Calculated properties

formula	symmetry	system	theory	result	experiment
Ac3Pt4Ge4	Immm	-	r²SCAN	enthalpy of formation -1.06 eV per atom	-
Pd₂ZrIn	No. 225	-	r²SCAN	theoretical density 9.76 g/cm3; energy above the convex hull of competing phases -28 meV atom⁻¹; atomisation energy per atom 4.82 eV per atom; DOS(E_F) 0.65 per eV per atom	-
Ag₂Se	No. 225	-	HSE06	enthalpy of formation -0.16 eV per atom	Ag2Se (P212121): formation enthalpy -9 kcal/mol (298 K)
MgZr₂Tl	No. 123	-	r²SCAN	calculated energy gap 0.00 eV	-
CsAg₂NbS₄	No. 121	-	r2SCAN+rVV10	theoretical density 4.56 g/cm3; atomisation energy per atom 4.10 eV per atom	-
CsK₂FeO₄	No. 121	-	r2SCAN+U	enthalpy of formation -1.47 eV per atom	-
cubic double perovskite Sr₂NiWO₆	-	-	r2SCAN+U	mean atomic volume 12.3 Å^3/atom	Sr2NiWO6 (I4/m): volume 12.22 Å³/atom (diffraction)
MgNiMn₂F₈	No. 71	-	GGA-PBE	enthalpy of formation -2.46 eV per atom	-
ScPt₄Si	No. 123	-	GGA-PBEsol	theoretical density 13.76 g/cm3; DOS(E_F) 0.28 per eV per atom	-
colquiriite-type LiCaCrF₆	-	double counting: following, kelvin: 600	PBEsol+DMFT at 600 K	mean persistent Cr moment (DMFT) 2.9 μ_B	-
Ag₂CuF₆	No. 14	-	r²SCAN	enthalpy of formation -1.48 eV per atom	-
ZrBeC	No. 187	-	GGA-PBEsol	net spin moment 0.00 μB per atom	-